DFT results

When antifluorite Li₂O (ε_biax = +2.4% in the (110) plane, all other strains zero) is calculated with HSE06, the theoretical minimum direct band gap is 6.734 eV.
We ran HSE12 on Cd₆S₅Se in P31m and found that its theoretical minimum direct band gap is 2.421 eV.
We ran HSE06 on half-Heusler TiCoAs in F4̄3m (at 12 GPa) and found that its theoretical minimum direct band gap is 2.881 eV.
We ran HSE06 on epsilon-Bi₂O₃ ((100)-plane biaxial strain: -3%) and found that its theoretical minimum direct band gap is 2.983 eV, its E(ε) − E(0) is 9.566 meV per atom and its avg. in-plane stress (+ = tension) is -2.664 GPa. When unstrained Bi2O3 (β, tetragonal, P-421c) is measured, the band gap is 2.58 eV.
When Cs₂AsOF₅ in I4mm is calculated with vdW-DF-cx, the theoretical minimum direct band gap is 2.790 eV.
We ran LDA on KLu2NbO6 in R3 and found that its theoretical minimum direct band gap is 3.545 eV.
We ran WC on NiAs-type MgSe and found that its theoretical minimum direct band gap is 2.320 eV. Experiment gives MgSe (zincblende, F-43m) a band gap of 4.0 eV.
When MgCO3 in P321 is calculated with mBJ, the theoretical minimum direct band gap is 7.529 eV.
When La₃YS₆ in P3m1 is calculated with r2SCAN50, the theoretical minimum direct band gap is 5.609 eV.
When SrMg₂AsSb in P3m1 (in the unit cell of CaMg₂AsSb) is calculated with WC, the theoretical minimum direct band gap is 1.144 eV.
When SrAl₂Se₄ in Cccm is calculated with HSE06, the theoretical minimum direct band gap is 4.089 eV.
When BaMoO₄ in Cmcm (in the unit cell of SrMoO₄) is calculated with HSE06, the theoretical minimum direct band gap is 5.331 eV. As measured, unstrained BaMoO4 (scheelite, I41/a) has an optical gap of 4.47 eV (powder, ball-milled 30 min at 850 rpm, crystallite size 27 nm, UV-Vis absorption).
When AgPO3 in C2/m (on the lattice of AgAsO3) is calculated with r²SCAN, the theoretical minimum direct band gap is 1.025 eV.
We ran DD-RSH-CAM on YScIn₂N₄ in Pmm2 (-1% [001] uniaxial strain) and found that its theoretical minimum direct band gap is 2.677 eV.
When Al6P2AsSb3 in P3m1 (+1.5% biaxial strain in the (11-20) plane) is calculated with HISS, the theoretical minimum direct band gap is 1.173 eV, the E(ε) − E(0) is 5.311 meV per atom and the avg. in-plane stress (+ = tension) is 2.249 GPa.
When ZnS in P3m1 is calculated with DD-r2SCANH, the theoretical minimum direct band gap is 3.910 eV. As measured, ZnS (zinc blende, F-43m) has a band gap of 3.68 eV (direct, bulk).
When K₂NaSbO₄ in I4̄ is calculated with HSE06, the theoretical minimum direct band gap is 4.480 eV.
When chalcopyrite AgAlTe₂ is calculated with HSE06, the theoretical minimum direct band gap is 2.054 eV. In the lab, AgAlTe2 (I-42d) shows a band gap of 2.27 eV (300 K, room-temperature measurement quoted from Tell et al.).
We ran PBE0 on HgPb₄S₅ in R3̄m and found that its theoretical minimum direct band gap is 1.572 eV.
When BBr₃ in P6₃/m (at 3 GPa) is calculated with PBEsol+D3, the theoretical minimum direct band gap is 3.247 eV.
We ran HSE06 on AgY2AsTe2 in I-4m2 (on the lattice of AgIn2AsTe2) and found that its theoretical minimum direct band gap is 1.917 eV.
We ran GW (G₀W₀@PBE) on BiTeBr in P2₁/m and found that its theoretical minimum direct band gap is 2.105 eV. In experiments on BiTeBr (P3m1), the smallest direct gap is 0.5 eV (295 K, absorption edge).
We ran TPSSh on Sr₂AgP in R3̄m and found that its theoretical minimum direct band gap is 1.127 eV.
We ran HSE06 on Ge₆SiO₈ in F4̄3m (in the unit cell of Sn₆SiO₈) and found that its theoretical minimum direct band gap is 3.961 eV.
We ran HSE06 on Cu2CdGeTe4 in I-42m and found that its theoretical minimum direct band gap is 0.683 eV.
We ran HSE06 on NbRhSi in F-43m (on the lattice of NbRhGe) and found that its theoretical minimum direct band gap is 1.572 eV.
We ran LDA on BiSeBr in P6₃mc and found that its theoretical minimum direct band gap is 1.115 eV. As measured, BiSeBr (Pnma) has a smallest direct gap of 1.54 eV (film, room-temperature photoluminescence peak).
When GeBi₂STe₃ in R3m is calculated with HISS+SOC (remark: doubtful: the gap is so narrow that the bands may be crossed or inverted), the theoretical minimum direct band gap is 0.066 eV.
We ran HSE06 on Cs₃AgF₆ in P1̄ (at 4 GPa) (remark: doubtful: the cells may be in different spin or electronic states, so their differences needn't come from the stated change) and found that its theoretical minimum direct band gap is 2.301 eV.
When ZnTiIrGa in F-43m is calculated with HSE03, the theoretical minimum direct band gap is 0.999 eV.
We ran TASK on GeSiO4 in I41md (-2% uniaxial strain along [110]) and found that its theoretical minimum direct band gap is 5.128 eV.
We ran LDA on ZrSn₃O₈ in Pmmm and found that its theoretical minimum direct band gap is 1.290 eV.